First-principles data

Calculations on AlSc$_{4}$Zr (space group No. 123) with optB88-vdW yield a DOS near E$_{F}$ (about ±0.2 eV) of 1.207 states/eV per atom.

Calculations on Na2CaSnSTe3 (space group Cm) (+3% biaxial strain in the (100) plane) with DFT-HSE06 yield a calculated direct band gap of 1.806 eV.

With DFT-PBEsol, we obtain for CaTiNbIr$_{2}$ (space group No. 119) a lowest ω$_{opt}$(Γ) (< 0 if imaginary) of 112.9 cm-1, a phonon-limited in-plane resistivity ρ$_{ab}$ at 300 K of 26.46 μΩ·cm, a c-axis resistivity due to electron-phonon scattering at 300 K of 29.25 μΩ·cm, an electron-phonon coupling constant λ of 0.269 and an electronic mean free path at T = 300 K of 7.024 nm.

Calculations on TaPtCoAl (space group P4mm) with DFT-PBEsol yield an electrical resistivity at 300 K of 16 μΩ·cm.

With DFT-r2SCAN, we obtain for Mo6RuCo (space group Pm-3) a V/N of 15 Å³ per atom.

With DFT (LDA), we obtain for SnB$_{2}$TiO$_{6}$ (space group No. 148) (under biaxial strain of +1.6% in the (11$\bar{2}$0) plane) a calculated band gap of 2.1 eV.

Calculations on Ca3MoO6 (space group R-3) with PET-OMat-S (machine-learned potential) (remark: without LO-TO splitting) yield a highest phonon wavenumber at q = 0 (without LO–TO splitting) of 724 cm-1.

With DFT-PBEsol, we obtain for RbCsAg$_{3}$AuAs$_{2}$ (space group No. 8) an orientationally averaged effective hole mass (harmonic average) of 0.277 m_0, a Voigt–Reuss–Hill shear modulus of 5.85 GPa, a VRH Young's modulus of 16.48 GPa, a Poisson's ratio (Voigt–Reuss–Hill average) of 0.407 and a polycrystalline longitudinal elastic wave velocity v$_{l}$ of 2.587 km s⁻¹.

With optPBE-vdW, we obtain for Mg3HfZrTiN6 (space group C2) (remark: doubtful) an average electron effective mass of 0.42 m_0.

With DFT-r2SCAN, we obtain for BeAg2HfTe3Se (space group P1) a formation energy of -0.5 eV atom⁻¹.

With rVV10, we obtain for Cd$_{2}$Zn$_{3}$Te$_{5}$ (space group No. 119) a formation energy of -0.4 eV atom⁻¹.

With DFT (LDA), we obtain for KLiCdSe$_{2}$ (space group No. 156) (remark: doubtful: it includes the strain energy of another functional's geometry) a formation energy of -1.0 eV atom⁻¹.

Calculations on SiSn (space group P63mc) (+2% biaxial strain in the (0001) plane) with DFT-PBEsol yield a V/N of 28 Å³ per atom.

Calculations on InNbO$_{4}$ (space group No. 119) with DFT-r2SCAN yield a calculated direct band gap of 2.838 eV.

With TM, we obtain for Mg$_{5}$Se$_{2}$Te$_{3}$ (space group No. 119) a calculated direct band gap of 2.523 eV.

Calculations on Ta$_{2}$Ti$_{3}$Ni (space group No. 166) with DFT (LDA) yield a DOS near E$_{F}$ (about ±0.2 eV) of 1.286 states/eV per atom.

Calculations on MoCu$_{2}$ (space group No. 227) with HSEsol+SOC yield a DOS near E$_{F}$ (about ±0.2 eV) of 0.651 states/eV per atom.

With DFT-r2SCAN, we obtain for FeAs2 (space group Pnnm) (at 8 GPa) a longest Fe–X distance (X = first-shell neighbor) of 2.329 angstrom and a volume strain ε$_{V}$ of -4.661 %.

With PET-OMat-S (machine-learned potential), we obtain for TiMoPtNi (space group No. 47) a V/N of 14 Å³ per atom.

With AM05, we obtain for AlB$_{3}$PAs$_{3}$ (space group No. 6) a V/N of 15 Å³ per atom.

With rVV10, we obtain for TiSe$_{2}$ (space group No. 186) (under biaxial strain of -1.6% in the (0001) plane) a V/N of 22 Å³ per atom. Experimentally, unstrained TiSe2 (P-3m1) has a volume of 21.60 Å³/atom (diffraction).

Calculations on SnSb$_{2}$Te$_{4}$ (space group No. 166) with DFT (LDA) (remark: without LO-TO splitting) yield a highest phonon wavenumber at q = 0 (without LO–TO splitting) of 163 cm-1. Measurements on SnSb2Te4 (R-3m) find a highest zone-centre phonon of 162.4 cm⁻¹ (rhombohedral septuple-layer, single crystal, 300 K, Raman).

With DFT-PBEsol, we obtain for NaC$_{2}$O$_{2}$ (space group No. 12) a V/N of 13 Å³ per atom.

Calculations on Zr$_{3}$S$_{5}$Te (space group No. 156) (external pressure of 6 GPa) with optPBE-vdW yield a V/N of 22 Å³ per atom.